Computed values

crystal & symmetry & system & theory & average volume per atom [Å³/atom] & observed \\
\hline
InSe & R3m & -0.75% biaxial strain in the (0001) plane & PBE+D3(BJ) & 28.8 & - \\
AlRuLa$_{2}$O$_{6}$ & No. 87 & -1% (001) biaxial strain & GGA-PBEsol & 11.3 & - \\
B2 ZnAu & - & - & r²SCAN & 15.7 & volume = 15.58 Å³/atom (diffraction) \\
B$_{4}$As$_{3}$Sb & No. 8 & -2% (001) biaxial strain & PET-MAD-S 1.6 (machine-learned potential) & 14.3 & - \\
Zr$_{5}$HfN$_{6}$ & No. 187 & +2% (10-10) biaxial strain & r²SCAN & 12.3 & - \\
NiFe & Pm-3m & - & GGA-PBEsol & 11.1 & NiFe (P4/mmm): volume = 11.49 Å³/atom (diffraction) \\
Si$_{2}$GeC & No. 8 & - & PET-OMat-S (machine-learned potential) & 15.4 & - \\
Mo3Pd & Pm-3m & - & MACE-MPA-0 (machine-learned potential) & 15.6 & - \\
Zn$_{3}$V & No. 221 & - & rSCAN & 13.5 & volume = 14.24 Å³/atom (diffraction) \\
silicon(IV) sulfide & No. 14 & +1% (100) biaxial strain & revPBE+D3(BJ) & 21.3 & unstrained SiS2 (I-42d): volume = 21.34 Å³/atom (diffraction) \\
zinc metatitanate & No. 221 & at 8 GPa & CHGNet 0.3.0 (machine-learned potential) & 11.0 & - \\
La$_{2}$GeI$_{2}$ & No. 166 & - & r2SCAN+rVV10 & 37.7 & volume = 37.51 Å³/atom (diffraction) \\
K2NiF4-type HfSr$_{2}$O$_{4}$ & - & - & GGA-PBE & 15.5 & - \\
Ni3GaN & Pm-3m & - & MACE-MPA-0 (machine-learned potential) & 10.9 & - \\
HfZr2N3 & C2/m & - & GGA-PBEsol & 11.7 & - \\
TaVC$_{2}$ & No. 174 & -2.4% (11-20) biaxial strain & MACE-MPA-0 (machine-learned potential) & 10.9 & - \\
aluminium nitride & - & +0.75% uniaxial deformation along [11-20] & GGA-PBEsol & 10.5 & unstrained AlN (P63mc): volume = 10.43 Å³/atom (diffraction) \\
La2Zn17 & R-3m & - & GGA-PBEsol & 15.9 & volume = 16.89 Å³/atom (diffraction) \\
In$_{3}$PAs$_{2}$ & No. 156 & +3% (0001) biaxial strain & SevenNet-l3i5 (machine-learned potential) & 29.8 & - \\
Al8P3As5 & Cm & Cm order with 33% unlike pairs & GFN1-xTB (tight binding) & 21.5 & - \\
4H-carborundum & - & +0.75% (0001) biaxial strain & GGA-PBE & 10.6 & unstrained SiC (R3m): volume = 10.36 Å³/atom (diffraction) \\
molybdenum mononitride & No. 186 & - & PET-OMat-S (machine-learned potential) & 11.8 & - \\
gray antimony (Sb) & - & - & GGA-PBEsol & 29.9 & volume = 30.14 Å³/atom (diffraction) \\
MoWTaP$_{3}$ & No. 8 & - & PET-MAD-S 1.6 (machine-learned potential) & 14.9 & - \\
NiAs-type SnCu & P63/mmc & +1.5% uniaxial strain along [0001] & PET-OMAD-S (machine-learned potential) & 18.4 & unstrained SnCu (P63/mmc): volume = 19.33 Å³/atom (diffraction) \\
CuLi$_{2}$Sb & No. 216 & - & GGA-PBEsol & 15.3 & - \\
CoFe$_{3}$B$_{4}$ & No. 6 & -2% uniaxial deformation along [001] & GGA-PBE & 7.9 & - \\
Li$_{4}$Fe$_{4}$As$_{3}$Bi & No. 99 & FM & AM05 & 15.0 & - \\
collinsite (MgCa$_{2}$H$_{4}$P$_{2}$O$_{10}$) & - & +2% (001) biaxial strain & GGA-PBEsol & 10.0 & unstrained MgCa2H4P2O10 (P-1): volume = 9.77 Å³/atom (diffraction) \\
copper scandium oxide & No. 123 & - & DFT-LDA & 9.9 & CuScO2 (P63/mmc): volume = 12.77 Å³/atom (100 K, diffraction) \\
dititanium carbide & No. 227 & +1.5% (001) biaxial strain & PET-OMat-S (machine-learned potential) & 13.5 & - \\
GaAl3O6 & R-3 & - & DFT-LDA & 9.1 & - \\